{"compound": "CoS2", "space_group": "Pa-3", "system": "(001) surface, 8.1 Å film", "method": "r²SCAN", "computed E_gap [eV]": 0.00, "measured": "bulk CoS2 (Pa-3): band gap 0 eV (a metal, no gap)"}
{"compound": "stishovite (SiO2)", "space_group": "P42/mnm", "method": "LAK", "computed E_gap [eV]": 6.78, "measured": "optical gap 8.75 eV (single crystal, 290 K, optical absorption threshold)"}
{"compound": "MgCdZn3S5", "space_group": "R3m", "method": "WC", "computed E_gap [eV]": 1.92}
{"compound": "Ca2SnO4", "space_group": "Pbam", "method": "HSE06@PBE", "computed E_gap [eV]": 4.28, "measured": "band gap 5.05 eV"}
{"compound": "chalcopyrite AgInS2 (110) surface", "space_group": "I-42d", "system": "8.4 Å slab", "method": "HSE06@PBE", "computed E_gap [eV]": 2.13, "measured": "bulk AgInS2 (chalcopyrite, I-42d): band gap 1.9 eV (direct, at unspecified low temperature, electroreflectance)"}
{"compound": "cristobalite-like GeSe2", "space_group": "I-42d", "method": "HSE06@PBE", "computed E_gap [eV]": 2.17, "measured": "GeSe2 (amorphous): optical gap 2.2 eV (optical absorption)"}
{"compound": "anti-Ruddlesden–Popper Ca4Bi2O (100) surface", "system": "11.7 Å slab", "method": "GGA-PBEsol", "computed E_gap [eV]": 0.00}
{"compound": "W2SeTe3", "system": "isolated sheet", "method": "GGA-PBEsol", "remark": "doubtful: the gap is so narrow that the bands may be crossed or inverted", "computed E_gap [eV]": 0.04}
{"compound": "2H-SiC", "space_group": "P6_3mc", "method": "GGA-PBEsol", "computed E_gap [eV]": 2.14, "measured": "band gap 3.2 eV (2H)"}
{"compound": "Pt2AuAg", "space_group": "C2/m", "system": "(010) surface, 7.0 Å film", "method": "DFT-LDA", "computed E_gap [eV]": 0.00}
{"compound": "GeBiSbTe4", "space_group": "R3m", "system": "isolated sheet, 1 layer thick", "method": "rev-vdW-DF2", "computed E_gap [eV]": 0.38, "measured": "bulk GeBiSbTe4 (trigonal, R-3m): band gap 0.2 eV"}
{"compound": "YSc2InAlN5", "space_group": "Imm2", "system": "(010) surface, 9.2 Å film", "method": "HSE", "computed E_gap [eV]": 2.06}
{"compound": "ScInN2 (110) surface", "space_group": "P4/mmm", "system": "9.2 Å slab", "method": "HSE", "computed E_gap [eV]": 0.80}
{"compound": "PbS", "system": "isolated sheet", "method": "HSE06@PBE", "computed E_gap [eV]": 2.27}
{"compound": "LiSbTe2", "space_group": "P-3m1", "system": "(11-20) surface, 4.3 Å film", "method": "HSE06@PBE", "computed E_gap [eV]": 1.44}
{"compound": "MnNiCl4", "system": "isolated sheet", "method": "HSE", "computed E_gap [eV]": 3.52}
{"compound": "MgCd2Cl6", "space_group": "P-31m", "system": "isolated sheet, 2-layer", "method": "HSE06@PBE", "computed E_gap [eV]": 5.34}
{"compound": "In2AlGaO6", "space_group": "R3", "method": "HSE", "computed E_gap [eV]": 3.49}
{"compound": "NiPt (11-20) surface", "space_group": "P-6m2", "system": "9.4 Å slab", "method": "r²SCAN", "computed E_gap [eV]": 0.00, "measured": "bulk Pt0.5Ni0.5 (alloy, disordered fcc, Fm-3m): band gap 0 eV (a metal, no gap)"}
{"compound": "FeCoB", "space_group": "Fmmm", "method": "r²SCAN", "computed E_gap [eV]": 0.00}
{"compound": "TaMoCN", "space_group": "P3m1", "method": "r²SCAN", "computed E_gap [eV]": 0.00}
{"compound": "WHfS2Se2", "space_group": "Pm", "method": "optB86b-vdW", "computed E_gap [eV]": 0.00}
{"compound": "PdNiGe2 (010) surface", "space_group": "Pmn2_1", "system": "11.2 Å slab", "method": "GGA-PBE", "computed E_gap [eV]": 0.00}
{"compound": "Zr2Si (101) surface", "space_group": "I4/mcm", "system": "10.3 Å slab", "method": "DFT-LDA", "computed E_gap [eV]": 0.00, "measured": "bulk Zr2Si (tetragonal, I4/mcm): band gap 0 eV (metallic, no gap)"}